{"compound": "ZrSi5N8", "space_group": "I-4, tetragonal", "method": "GLLB-SC", "calculated E_g (direct) [eV]": 5.763}
{"compound": "WMoSe2Te2", "space_group": "P3m1, trigonal", "system": "+4.5% [11-20]/[0001] shear strain", "method": "LDA", "calculated E_g (direct) [eV]": 1.192}
{"compound": "w-BN", "space_group": "P6_3mc, hexagonal", "system": "uniaxial ε_[1-100] = +2.4%, ε_⊥ = 0", "method": "GLLB-SC", "calculated E_g (direct) [eV]": 10.40, "experimental value": "BN (hexagonal layered, P63/mmc): smallest direct gap 6.36 eV (film, 300 K, photocurrent excitation spectroscopy)"}
{"compound": "marcasite-type OsSb2", "method": "HSE06@PBE", "calculated E_g (direct) [eV]": 1.278}
{"compound": "monoclinic GaAlO3", "space_group": "C2/m, monoclinic", "system": "under biaxial strain of -3% in the (001) plane, other dimensions fixed", "method": "HSE06@PBE", "calculated E_g (direct) [eV]": 6.025, "experimental value": "GaAlO3 (alloy, R-3c): band gap 6.45 eV (film, XPS energy-loss onset)"}
{"compound": "ordered Ge0.625Si0.375", "space_group": "P3m1, trigonal", "system": "+1% equibiaxial strain in (0001)", "method": "HSE06@PBE", "calculated E_g (direct) [eV]": 0.772}
{"compound": "Sn2Ge2SeTe3", "space_group": "Cm", "system": "+1.6% uniaxial strain along [001], other dimensions held", "method": "PBE", "calculated E_g (direct) [eV]": 0.454}
{"compound": "ordered Ge0.25Si0.75", "space_group": "P3m1, trigonal", "system": "+2.4% equibiaxial strain in (0001)", "method": "PBE", "calculated E_g (direct) [eV]": 0.297}
{"compound": "CdZnSSe", "space_group": "Cm", "system": "+3% biaxial strain in the (010) plane", "method": "HSE06@PBE", "calculated E_g (direct) [eV]": 1.536, "experimental value": "Cd0.5Zn0.5S0.5Se0.5 (wurtzite, P63mc): band gap 2.43 eV (film, 300 K, optical transmission)"}
{"compound": "Li2TaNbO6", "space_group": "R-3, rhombohedral", "system": "at 8 gigapascals", "method": "HSE06@PBE", "calculated E_g (direct) [eV]": 5.051}
{"compound": "rh-In2O3", "method": "PBEsol", "calculated E_g (direct) [eV]": 0.991, "experimental value": "In2O3 (cubic bixbyite, Ia-3): band gap 2.7 eV (single crystal, photoemission)"}
{"compound": "Y2Si2O7", "space_group": "P2_1/m, monoclinic", "system": "ε_[100] = -2%, uniaxial", "method": "PBEsol", "calculated E_g (direct) [eV]": 5.370}
{"compound": "Zn3HgS2Se2", "space_group": "Pmm2, orthorhombic", "method": "HSE06@PBE", "calculated E_g (direct) [eV]": 1.501}
{"compound": "Ba2BiTaO6", "space_group": "Pmm2, orthorhombic", "system": "under biaxial strain of +4.5% in the (001) plane, other dimensions fixed", "method": "HSE06@PBE", "calculated E_g (direct) [eV]": 3.183, "experimental value": "Ba2BiTaO6 (R-3): band gap 3.2 eV (film, 40 nm, optical absorption)"}
{"compound": "WMo3Se2Te6", "space_group": "P3m1, trigonal", "system": "ε_[0001] = -0.75%, uniaxial", "method": "HSE06@PBE", "calculated E_g (direct) [eV]": 1.340}
{"compound": "K2As2SnS6", "space_group": "P-3, trigonal", "method": "rev-vdW-DF2", "calculated E_g (direct) [eV]": 1.371}
{"compound": "NaLi2F3", "space_group": "P2/m, monoclinic", "system": "under biaxial strain of +1% in the (010) plane, other dimensions fixed", "method": "PBEsol", "calculated E_g (direct) [eV]": 7.339}
{"compound": "Cd2InVO6", "space_group": "C2/m", "system": "+1% uniaxial strain along [001]", "method": "PBE", "calculated E_g (direct) [eV]": 1.299}
{"compound": "wurtzite BeTe", "method": "HSEsol", "calculated E_g (direct) [eV]": 3.446, "experimental value": "BeTe (zinc blende, F-43m): smallest direct gap 4.1 eV (300 K, optical reflection)"}
{"compound": "cubic BaZrO3", "space_group": "Pm-3m", "system": "+0.8% uniaxial strain along [111]", "method": "HSEsol", "calculated E_g (direct) [eV]": 4.882, "experimental value": "unstrained BaZrO3 (cubic perovskite, Pm-3m): smallest direct gap 5.3 eV (Gamma-Gamma)"}
{"compound": "weberite-type Y3TaO7", "space_group": "C222_1, orthorhombic", "method": "AM05", "calculated E_g (direct) [eV]": 3.720}
{"compound": "Zr3Ge3N8", "space_group": "R3, rhombohedral", "method": "HSE06@PBE", "calculated E_g (direct) [eV]": 2.375}
{"compound": "WMoS2Te2", "space_group": "Cm", "system": "+0.75% biaxial strain in the (100) plane", "method": "LDA", "calculated E_g (direct) [eV]": 1.145}
{"compound": "K2PbSnBr6", "space_group": "P4/m, tetragonal", "system": "at 4 gigapascals", "method": "HSEsol", "calculated E_g (direct) [eV]": 0.797}
{"compound": "ordered In0.5Sc0.5N", "space_group": "P3m1, trigonal", "method": "GW (G0W0@PBE)", "calculated E_g (direct) [eV]": 2.212}
{"compound": "Y4As2Te3", "space_group": "P-43m, cubic", "method": "LDA", "remark": "doubtful: the gap is so narrow that the bands may be crossed or inverted", "calculated E_g (direct) [eV]": 0.094}
{"compound": "InVO4", "space_group": "I4_1/a, tetragonal", "system": "lattice parameters set to YVO4 values", "method": "B3LYP", "calculated E_g (direct) [eV]": 3.407}
{"compound": "SbBiSeTe2", "system": "ultrathin sheet", "method": "HSE06", "calculated E_g (direct) [eV]": 1.423}
{"compound": "rock-salt YbS", "space_group": "Fm-3m, cubic", "method": "HSE06+SOC", "calculated E_g (direct) [eV]": 0.499}
{"compound": "ordered Sc0.75Ga0.25N", "space_group": "P3m1, trigonal", "system": "lattice parameters set to In3GaN4 values", "method": "LDA", "calculated E_g (direct) [eV]": 2.278}
{"compound": "In3GaSe2S2", "space_group": "P3m1, trigonal", "system": "at 6 gigapascals", "method": "GW (G0W0@PBE)", "calculated E_g (direct) [eV]": 1.575}
{"compound": "BiSbS3", "space_group": "C2, monoclinic", "system": "+2.4% equibiaxial strain in (100)", "method": "PBE+D3(BJ)", "remark": "doubtful: it relaxed to a cell whose proportions differ from the given one's by over 8%", "calculated E_g (direct) [eV]": 1.100}